Calculated properties

## kagome-staircase V2Ni3O8
PBEsol+U results
remark: without LO-TO splitting
ω_max(Γ): 885 cm-1
experiment: highest zone-centre phonon 885 cm⁻¹ (orthorhombic Kagome-staircase, powder, 300 K, FTIR transmission)

## Bi4GeSe7 (P-3m1)
HSE06 with spin–orbit coupling results
undoped electrical conductivity over relaxation time along the a axis at 300 K: 0.0088 ×10¹⁸ per Ω m s
undoped electrical conductivity over relaxation time along the a axis at 600 K: 0.26 ×10¹⁸ per Ω m s
undoped electrical conductivity over relaxation time along the a axis at 900 K: 1.2 ×10¹⁸ per Ω m s

## HfCoF6 (R-3)
r2SCAN+U results
1D u_rms(Co) at 298 K: 0.091 Å
1D u_rms(Hf) at 298 K: 0.087 Å
1D u_rms(F) at 298 K: 0.134 Å

## Cd5Te4S (R3m)
r2SCAN and r2SCAN+rVV10 results
ε_∞: 7.29
ionic contribution to the dielectric constant: 3.36
refr. index: 2.70
birefringence magnitude: 0.010
R (below E_g): 0.211
electronic polarizability volume: 52.6 Å³ per formula unit